Computed values

| compound | space group | case | method | remark | computed VBM–CBM gap [eV] | observed |
|---|---|---|---|---|---|---|
| ordered GaTe₀.₅Se₀.₅ | P6̄m2, #187 | - | PBE+D4 | doubtful: the gap is so narrow that the bands may be crossed or inverted | 0.04 | GaTe0.5Se0.5 (alloy, monoclinic, C2/m): band gap 1.8 eV (nanostructure, photoluminescence) |
| ordered CdIn₁.₅Ga₀.₅O₄ | R3̄m, #166 | - | DFT (PBE) | - | 0.96 | - |
| ordered Cd₀.₅Zn₀.₅Te (100) | Pmn2₁, #31 | 4.5-Å-thick slab | BLYP+D3(BJ) | - | 2.65 | - |
| ordered RuGe₀.₅Si₀.₅ | P2₁, #4 | - | r2SCAN meta-GGA | - | 0.19 | RuGe0.5Si0.5 (alloy, P213): band gap 0.2 eV (electrical transport) |
| Ag₂O₃ (010) | Fdd2, #43 | 9.6-Å-thick slab | DFT (PBE) | - | 0.16 | - |
| RuCo3Al4 | P4/mmm | (110) surface, 10.1 Å film | DFT (PBEsol) | - | 0.00 | - |
| TiZr₂Hf₃N₆ | C2/m, #12 | - | DFT (PBEsol) | - | 0.00 | - |
| PdCu₂Rh₃ | P6̄2m, #189 | - | DFT-LDA | - | 0.00 | - |